DFT results

| Formula | Space group | Case | measured | Functional | Result |
|---|---|---|---|---|---|
| YCaKF6 | P-6, hexagonal | - | - | HSE | calculated smallest direct gap 9.684 eV; hole mass (harmonic mean over directions) 5.620 m_e; shear modulus (Hill average) 36.80 GPa; Young's modulus (Hill average) 94.94 GPa; Poisson's ratio (Hill average) 0.290; longitudinal speed of sound in a polycrystal 5.656 km/s |
| zinc-blende BP | - | under uniaxial strain of -2.4% in the [001] direction | BP (F-43m): smallest direct gap 4.25 eV (film, photo- and electroreflectance) | r2SCANh | calculated smallest direct gap 3.961 eV; energy relative to the unstrained cell 7.372 meV/atom; uniaxial stress, positive in tension -8.277 GPa |